Simulation summary

When CuAg7 (space group Fm-3m) (under biaxial strain of +2% in the (100) plane) is calculated with DFT (r2SCAN), the ρ is 9.971 g/cc, the average nearest-neighbor distance is 2.820 angstrom, the minimum first-shell distance around Ag is 2.820 angstrom, the distance from Ag to its farthest first-shell neighbor is 2.923 angstrom and the out-of-plane strain ε⊥ for the (100) orientation is -1.607 %.
When cubic TiAl3 is calculated with EAM (force field), the longitudinal sound velocity vl (polycrystalline) is 5.056 km/s, the transverse sound velocity vt of the polycrystalline aggregate is 2.688 km/s and the elastic-constant Debye temperature TD is 348.0 K. Experimentally, TiAl3 (I4/mmm) has a Debye temperature of 681 K (single crystal, 295 K, from elastic constants, ultrasonic velocities).
When Sc4CoAg3 (space group P4/mmm) is calculated with AM05 (remark: doubtful: it includes the strain energy of another functional's geometry), the ΔHf is -0.29 eV/atom.
When CoRh2Al2 (space group I4/mmm) is calculated with v2-sregTM, the electronic density of states near the Fermi level (within about 0.2 eV) is 1.211 states/eV per atom, the spin polarization near EF is -68.70 % and the maximum site-projected spin moment is 1.994 μB.
We ran revM11 on In5P2As2Sb (space group C2) and found that its theoretical direct gap Eg,dir is 4.483 eV.
When Y4GeSe3 (space group P2/c) is calculated with DFT-PBEsol, the ΔHf is -1.72 eV/atom.
We ran DFT (r2SCAN) on Na2LaYSe4 (space group P2/m) and found that its mh* (harmonic average over directions) is 0.676 m₀.
We ran MS2 on Mn2Cu3Ge (space group P63/mmc) (remark: not the ground state) and found that its ΔHf is -0.03 eV/atom.